formula & space group & case & functional & remark & highest Γ-point phonon frequency [cm-1] & experimental value \\
\hline
TiTaMo$_{2}$ & Fm-3m & - & PET-MAD-S 1.6 (machine-learned potential) & without LO-TO splitting & 257 & - \\
Heusler HfPd$_{2}$Al & Fm-3m & - & PBEsol & without LO-TO splitting & 242 & - \\
rock-salt sodium bromide & Fm-3m & - & PBEsol & without LO-TO splitting & 137 & NaBr (Fm-3m): highest zone-centre phonon 135 cm⁻¹ (film, far-infrared transmission) \\
tin(II) sulfide & P4$_{2}$/mmc & - & PBEsol & without LO-TO splitting & 169 & - \\
hexagonal diamond silicon & - & +2.25% [1-100]/[11-20] shear strain & modified Tersoff (force field) & without LO-TO splitting & 620 & unstrained Si (4-layer polytype, P63/mmc): highest zone-centre phonon 516 cm⁻¹ (powder, Raman at room temperature) \\
rock-salt barium sulphide & - & - & PBE+D3 & without LO-TO splitting & 142 & highest zone-centre phonon 150 cm⁻¹ (infrared reflection TO mode) \\
WRuSi & F-43m & - & r2SCAN & without LO-TO splitting & 318 & - \\
HfZrSiN$_{3}$ & I4mm & - & PBEsol & without LO-TO splitting & 708 & - \\
zinc-blende aluminium phosphide & - & +1.6% biaxial strain parallel to (110), zero out-of-plane strain & WC & without LO-TO splitting & 420 & unstrained AlP (zincblende, F-43m): zone-centre TO phonon 54.62 meV, or 440.5 cm⁻¹ (300 K) \\
O3-type sodium cobalt oxide & - & under 5 GPa & PBEsol & without LO-TO splitting & 594 & NaCoO2 (R-3m) at ambient pressure: highest zone-centre phonon 586 cm⁻¹ (powder, Raman scattering) \\
osmium dioxide & P4$_{2}$/mnm & under 5 GPa & PET-OMAD-S (machine-learned potential) & without LO-TO splitting & 753 & OsO2 (P42/mnm) at ambient pressure: highest zone-centre phonon 726 cm⁻¹ (single crystal, polarized Raman) \\
CaZn$_{3}$O$_{4}$ & P-43m & - & rigid-ion Morse (force field) & without LO-TO splitting & 646 & - \\